Co2CrGaO6 in R3, -1.6% biaxial strain in the (0001) plane
functional: HSE03
largest spin moment on one atom: 2.808 μB
median energy of the optical transitions: 4.223 eV

rhombohedral CaCrBr₆ in R-3, no. 148
functional: PBEsol
remark: doubtful: two programs disagree under PBEsol
largest spin moment on one atom: 2.415 μB

monoclinic KCuGaF₆ in C2, no. 5
functional: BEEF-vdW
largest spin moment on one atom: 0.718 μB

H4FeO2Br2 in C2/m
functional: HLE16
largest spin moment on one atom: 3.594 μB

monoclinic VIrSe₄ in C2/m, no. 12
functional: HSE06
largest spin moment on one atom: 1.216 μB

TiWAl10 in P312, +0.5% biaxial strain in the (0001) plane
functional: r2SCAN
remark: doubtful
largest spin moment on one atom: 0.773 μB
energy relative to the unstrained cell: 0.640 meV/atom
mean in-plane stress, positive in tension: 1.304 GPa

CsVAs2O7 in C2, +4.5% biaxial strain in the (010) plane
functional: LAK
largest spin moment on one atom: 1.862 μB

monoclinic MnAuSe₄ in P2/m, no. 10, magnetic configuration: parallel
functional: HSE06
largest spin moment on one atom: 3.705 μB

NiWO4 in P2/c, at 8 GPa
functional: PBEsol+SOC
largest spin moment on one atom: 1.500 μB
largest orbital moment on one atom, in size: 0.147 μB
measured: NiWO4 (P2/c): ordered moment 2.25 μB (for Ni, by neutron diffraction, on a single crystal)

cubic perovskite TlNiF₃ in Pm-3m, no. 221
functional: v2-sregTM
largest spin moment on one atom: 1.682 μB

langasite-type Sr₃Fe₃Si₂NbO₁₄, 120-degree spin ordering
functional: PBEsol+U
remark: doubtful: differences from other cells or methods may come from unequal k-meshes, smearings or other settings
largest spin moment on one atom: 3.722 μB
measured: Sr3Fe3Si2NbO14 (P321): ordered moment 3.87 μB (for Fe, 1.8 K, neutron powder diffraction)

tetragonal Sn₂CoN₂ in I4/mmm, no. 139
functional: PBEsol
remark: doubtful
largest spin moment on one atom: 1.339 μB

O in P41212, at 2 GPa
functional: rVV10+SOC
largest spin moment on one atom: 0.812 μB
largest orbital moment on one atom, in size: 0.001 μB

monoclinic Ca₂CrSbO₆ in C2/m, no. 12, magnetic configuration: parallel
functional: HSE06
largest spin moment on one atom: 2.829 μB
measured: Ca2CrSbO6 (P21/c): ordered moment 2.6 μB (for Cr, low-temperature neutron powder diffraction)

monoclinic CrMn₂I₆ in C2/m, no. 12
functional: LDA
largest spin moment on one atom: 4.585 μB

monoclinic bismuth manganite in C2/c, no. 15, FM
functional: HSE06
largest spin moment on one atom: 4.302 μB
measured: BiMnO3 (monoclinic perovskite, C2): ordered moment 3.2 μB (for Mn, 20 K, neutron powder diffraction)